{"formula": "trigonal Fr3HBr2", "sg": "P-3m1", "xc": "PET-MAD-S 1.6+D3(BJ) (machine-learned potential)", "volume per atom [Å3/atom]": 42.0}
{"formula": "monoclinic C7H6N2", "sg": "P21", "case": "at 1.5 GPa", "xc": "r²SCAN+D3(BJ)", "volume per atom [Å3/atom]": 8.5, "measured": "C7H6N2 (P21) at ambient pressure: volume = 9.55 Å³/atom (110 K, diffraction)"}
{"formula": "orthorhombic PbCdSn2TeSe3", "sg": "Pmmm", "xc": "r2SCAN", "volume per atom [Å3/atom]": 27.9}
{"formula": "Ag", "sg": "Fm-3m", "case": "-0.75% biaxial strain in the (111) plane", "xc": "PBEsol+D3(BJ)", "remark": "doubtful: the k-mesh, or the interpolation on it, may be too coarse", "volume per atom [Å3/atom]": 15.8, "measured": "unstrained Ag (Fm-3m): volume = 17.05 Å³/atom (293 K, diffraction)"}